Q: What does EAM (force field) give for Ni2Al (P-3m1)?
A: The volume per atom is 10.9 Å3/atom.

Q: What does PET-OMAD-S (machine-learned potential) give for the aluminum hafnium zirconium carbide Al4HfZrC5 (R3m)?
A: The volume per atom is 11.8 Å3/atom.

Task: estimate the DFT-r2SCAN result for ordered Na0.8Li0.2Br (I4/mmm) (-1% uniaxial strain along [001]).
Answer: volume per atom 25.1 Å3/atom

Task: estimate the CHGNet 0.3.0 (machine-learned potential) result for NbPtS4 (P2/m) (at 6 GPa).
Answer: volume per atom 17.5 Å3/atom

Task: estimate the SevenNet-0 (machine-learned potential) result for Li13Sn5 intermetallic (P-3m1).
Answer: volume per atom 18.1 Å3/atom
In experiments on Li13Sn5 (P-3m1), the volume is 18.20 Å³/atom (diffraction).

Q: What does DFT-PBE give for the calcium chromium phosphide Ca2Cr6P5 (I4/mmm)?
A: The volume per atom is 15.4 Å3/atom.

Q: What does rev-vdW-DF2 give for Mo2SSe2Te (Pm)?
A: The volume per atom is 21.1 Å3/atom.

Q: What does DFT-r2SCAN give for LaCu2In (Fm-3m)?
A: The volume per atom is 20.1 Å3/atom.
As measured, it has a volume of 20.04 Å³/atom (diffraction).